## tetragonal K2ZnSiO4 [I-4]
HSE06 results
theoretical smallest valence-to-conduction band separation at the same k-point: 5.72 eV

## monoclinic Ag(NH3)Br [P21/m]
HSE06 results
theoretical smallest valence-to-conduction band separation at the same k-point: 3.77 eV

## orthorhombic AlSbO4 [Cmmm]
HSE06 results
theoretical smallest valence-to-conduction band separation at the same k-point: 3.82 eV

## NaTa(BO3)2 [R-3]
HSE06 results
theoretical smallest valence-to-conduction band separation at the same k-point: 6.03 eV

## orthorhombic Mg2AsN3 [Cmc21]
HSE06 results
theoretical smallest valence-to-conduction band separation at the same k-point: 4.29 eV
D_calc: 3.85 g cm⁻³
decomposition energy (negative if stable): -87 meV/atom

## trigonal CdS [P3m1]
HSE06+D3 results
theoretical smallest valence-to-conduction band separation at the same k-point: 2.07 eV
D_calc: 5.01 g cm⁻³
measured: CdS (greenockite, P63mc): density = 4.8 g/cm³ (specific gravity of mineral); CdS (wurtzite, P63mc): band gap = 2.45 eV

## BaTeF6 [Fdd2]
HSE06 results
theoretical smallest valence-to-conduction band separation at the same k-point: 7.15 eV
theoretical Eg^SOC: 6.92 eV

## Sr2Mg7As6 [R-3]
HSE06 results
theoretical smallest valence-to-conduction band separation at the same k-point: 1.98 eV

## CaB2O4 [Pbcn]
r2SCAN results
theoretical smallest valence-to-conduction band separation at the same k-point: 6.15 eV

## monoclinic BiAuO2 [C2/m]
HSE06 results
theoretical smallest valence-to-conduction band separation at the same k-point: 2.36 eV

## cubic Ag3AuBr4 [Pm-3m]
HSE06 results
theoretical smallest valence-to-conduction band separation at the same k-point: 2.88 eV

## TlScO2 [R-3m]
r²SCAN+rVV10 results
theoretical smallest valence-to-conduction band separation at the same k-point: 1.38 eV

## rhombohedral LiF [R3m]
HSE06 results
theoretical smallest valence-to-conduction band separation at the same k-point: 10.00 eV
measured: LiF (Fm-3m): band gap = 14.2 eV

## rhombohedral Ca2MgTe2I2 [R-3m]
HSE06+D3 results
theoretical smallest valence-to-conduction band separation at the same k-point: 3.71 eV
D_calc: 4.60 g cm⁻³
decomposition energy (negative if stable): 20 meV/atom

## triclinic KLiBe2F6 [P1]
r²SCAN+rVV10 results
theoretical smallest valence-to-conduction band separation at the same k-point: 8.01 eV

## orthorhombic CaRhH7 [Imm2]
HSE06 results
theoretical smallest valence-to-conduction band separation at the same k-point: 4.35 eV